Calculated properties

ordered MgZr0.5Ti0.5O3 [R3], (11-20) biaxial strain, ε = +1.2% by r²SCAN => mean atomic volume 11.0 Å³/atom
ScBiS3 [R3c] by HSE06 => mean atomic volume 24.0 Å³/atom
CdSnSTe [I-4m2] by GGA-PBEsol => mean atomic volume 25.2 Å³/atom
LaNiSnGe2 [I4mm] by SevenNet-l3i5 (machine-learned potential) => mean atomic volume 21.1 Å³/atom
KO [Cmce], [100] axis strained uniaxially by -1.5% by GGA-PBEsol => mean atomic volume 18.5 Å³/atom [measured: unstrained KO (Cmce): volume = 19.10 Å³/atom (diffraction)]
ZnAl2SiN4 [I-42m] by HSE06 => mean atomic volume 10.3 Å³/atom
ordered Sr0.5Ca0.5Ni4Sn2 [I422], (110) biaxial strain, ε = +0.8% by GGA-PBEsol => mean atomic volume 16.4 Å³/atom
Ge2S5 [C2/m] by GGA-PBEsol => mean atomic volume 21.3 Å³/atom
ZrTeHI [R3m] by PET-OMat-S+D3(BJ) (machine-learned potential) => mean atomic volume 22.1 Å³/atom
ordered Ba1.5Sr0.5SiO4 [Amm2] by HSE06 => mean atomic volume 13.5 Å³/atom
Mg2YAsO6 [R3], R3 chemical order, 54% hetero-pairs by HSE06 => mean atomic volume 10.5 Å³/atom
Cd4SnO5 [I4/mmm] by MACE-MPA-0 (machine-learned potential) => mean atomic volume 14.2 Å³/atom
NbWZr2S8 [P3m1], pressure: 0.5 GPa by rVV10 => mean atomic volume 20.8 Å³/atom
Ir2RhCo4Ni [P4/mmm] by r²SCAN (remark: doubtful) => mean atomic volume 12.4 Å³/atom
Ti2MoPd [P4/mmm] by GGA-PBEsol => mean atomic volume 15.3 Å³/atom
LiYbCd [P-6m2] by GGA-PBEsol => mean atomic volume 24.1 Å³/atom
MgZnTe2O8 [P2] by GGA-PBEsol => mean atomic volume 11.2 Å³/atom
rutile-type IrO2 by r²SCAN => mean atomic volume 10.6 Å³/atom [measured: volume = 10.68 Å³/atom (diffraction)]
Ga2TaSbO8 [Cmmm], at 6 GPa by PET-OMat-S (machine-learned potential) => mean atomic volume 10.9 Å³/atom
Ta7Si [I4/mmm] by GGA-PBEsol => mean atomic volume 17.2 Å³/atom
C4H8N10O8 [P-1], pressure: 2 GPa by HSE06+D3(BJ) (remark: doubtful: the cell isn't fully relaxed) => mean atomic volume 8.9 Å³/atom [measured: C4H8N10O8 (P-1) at ambient pressure: volume = 9.79 Å³/atom (296 K, diffraction)]
AuPb [P6_3/mmc] by r2SCAN+SOC => mean atomic volume 25.2 Å³/atom
HgSe [P6_3/mmc] by LDA => mean atomic volume 26.9 Å³/atom [measured: HgSe (F-43m): volume = 28.07 Å³/atom (diffraction)]
ordered Mg0.5Zn0.375Cd0.125S [C2] by HSE06 => mean atomic volume 21.9 Å³/atom
ordered Ba2.5Sr0.5Ti2O7 [Amm2], pressure: 3 GPa by PET-OMat-S (machine-learned potential) => mean atomic volume 14.1 Å³/atom
beta-Lu2Si2O7, pressure: 1.5 GPa by HSE06 => mean atomic volume 12.5 Å³/atom [measured: Lu2Si2O7 (C2/m) at ambient pressure: volume = 12.51 Å³/atom (293 K, diffraction)]
BeCd5S4Te2 [P3m1] by PET-MAD-S 1.6 (machine-learned potential) => mean atomic volume 26.3 Å³/atom
Na2HfCl4Br2 [C2/m] by r²SCAN => mean atomic volume 29.2 Å³/atom
PtAu5 [P-62m], [1-100] axis strained uniaxially by -2% by PET-MAD-S 1.6 (machine-learned potential) => mean atomic volume 17.3 Å³/atom
Ru2Ni2Cu2AlGa [P4mm] by PET-OMat-S (machine-learned potential) => mean atomic volume 12.5 Å³/atom
Zr6CAs [R-3] by SevenNet-0 (machine-learned potential) => mean atomic volume 20.0 Å³/atom
AuIn5S4Se4 [P-42m] by r²SCAN => mean atomic volume 27.0 Å³/atom